Within HSE06+D3, HfO4Pt [C2/m] is found to have a computed smallest valence-to-conduction band gap at the same k-point of 3.587 eV and a relative energy vs. the I41md polymorph of 175.9 meV atom⁻¹. MgO3Sn2 [Pmn21] was studied in HSE06, where its computed smallest valence-to-conduction band gap at the same k-point equals 2.103 eV, its directionally averaged hole effective mass (harmonic mean) equals 0.521 mₑ and its median energy of optical excitations equals 4.809 eV. HgTa2O6 [P42/mnm] (+1.5% biaxial strain in the (001) plane) was studied in LDA, where its computed smallest valence-to-conduction band gap at the same k-point equals 2.270 eV. Within ωB97X, Mg5ZnSe5Te [P3] is found to have a computed smallest valence-to-conduction band gap at the same k-point of 7.608 eV. Within DD-r2SCANH, scheelite-type BaMoO4 is found to have a computed smallest valence-to-conduction band gap at the same k-point of 7.042 eV. Measurements on it find an optical gap of 4.5 eV (scheelite, powder, ball-milled 5 h at 500 rpm, crystallite size 24 nm, UV-Vis absorption). Al2HfMgO6 [R3] was studied in HSE06, where its computed smallest valence-to-conduction band gap at the same k-point equals 7.079 eV and its directionally averaged hole effective mass (harmonic mean) equals 1.076 mₑ. Ag3KRb2Sb2 [R-3m] (under biaxial strain of -1% in the (10-10) plane) was studied in PBEsol, where its computed smallest valence-to-conduction band gap at the same k-point equals 1.294 eV. SrO6Br2 [C2/c] (on the lattice of BaO6Br2) was studied in TPSS, where its computed smallest valence-to-conduction band gap at the same k-point equals 4.561 eV. antifluorite CMg2 was studied in PBEsol, where its computed smallest valence-to-conduction band gap at the same k-point equals 1.492 eV. Within r2SCANh, Al2Li2S6Si [Cc] (in the unit cell of Li2Ga2SiS6) is found to have a computed smallest valence-to-conduction band gap at the same k-point of 4.086 eV. Within B3PW91, ordered Ba0.5Ca0.5SrZnBi2 [Cm] (under biaxial strain of +3% in the (001) plane) is found to have a computed smallest valence-to-conduction band gap at the same k-point of 0.511 eV. Within HSE06, ordered In0.875Ga0.125P0.25As0.75 [Pmm2] (under biaxial strain of +1% in the (001) plane) is found to have a computed smallest valence-to-conduction band gap at the same k-point of 0.568 eV. Within HSE06, La2O7Zr2 pyrochlore (under biaxial strain of +1% in the (001) plane) is found to have a computed smallest valence-to-conduction band gap at the same k-point of 5.589 eV, a directionally averaged hole effective mass (harmonic mean) of 0.809 mₑ, an E(ε) − E(0) of 2.731 meV atom⁻¹ and a mean in-plane stress σ∥ (positive = tensile) of 3.038 GPa. Within B3PW91, Mg3S5SeZn3 [P1] (+2.4% strain applied along the [100] axis) is found to have a computed smallest valence-to-conduction band gap at the same k-point of 3.925 eV. BCuHgS4Zn [I-4] was studied in HSE06, where its computed smallest valence-to-conduction band gap at the same k-point equals 1.933 eV and its directionally averaged hole effective mass (harmonic mean) equals 0.459 mₑ. 4H-GaSe (strained +2.4% in shear between [11-20] and [0001]) was studied in r2SCAN+D3(BJ), where its computed smallest valence-to-conduction band gap at the same k-point equals 1.423 eV. As measured, GaSe (P63mc) has a band gap of 2.3 eV (film, 3 layers, 77 K, scanning tunnelling spectroscopy). In2Al4P5Sb [P3m1] (+1.5% biaxial strain in the (10-10) plane, other dimensions held) was studied in N12-SX, where its computed smallest valence-to-conduction band gap at the same k-point equals 1.264 eV. Within HSE06+D3(BJ), C8H8OS2 [P-1] (under biaxial strain of +0.5% in the (001) plane) is found to have a computed smallest valence-to-conduction band gap at the same k-point of 2.861 eV, an E(ε) − E(0) of 0.044 meV atom⁻¹ and a mean in-plane stress σ∥ (positive = tensile) of 0.167 GPa. Ag2GeSiTe4 [Fmm2] (+2% uniaxial strain along [001]) was studied in HSE06, where its computed smallest valence-to-conduction band gap at the same k-point equals 0.685 eV. Within HSE06, delafossite CuGaO2 is found to have a computed smallest valence-to-conduction band gap at the same k-point of 3.793 eV and a directionally averaged hole effective mass (harmonic mean) of 2.314 mₑ. Measurements on CuGaO2 (Pna21) find a band gap of 1.47 eV (powder, diffuse reflectance absorption edge). Within HSE06+D3, S2Sn [R-3m] (+2.4% strain applied along the [1-100] axis) is found to have a computed smallest valence-to-conduction band gap at the same k-point of 2.304 eV, an E(ε) − E(0) of 4.706 meV atom⁻¹ and a uniaxial stress (tension positive) of 2.737 GPa. Measurements on unstrained S2Sn (P-3m1) find a smallest direct gap of 2.88 eV (optical measurement). Ba2Lu2O5 [Ima2] (under biaxial strain of +1.5% in the (100) plane) was studied in SCAN, where its computed smallest valence-to-conduction band gap at the same k-point equals 2.667 eV. Within HISS+SOC, Cs2UO4 [I4/mmm] is found to have a computed smallest valence-to-conduction band gap at the same k-point of 4.465 eV. Mg2PN3 [Cmc21] (-1.2% biaxial strain in the (100) plane) was studied in HSE06, where its computed smallest valence-to-conduction band gap at the same k-point equals 5.855 eV, its directionally averaged hole effective mass (harmonic mean) equals 1.083 mₑ, its E(ε) − E(0) equals 3.066 meV atom⁻¹ and its mean in-plane stress σ∥ (positive = tensile) equals -3.675 GPa.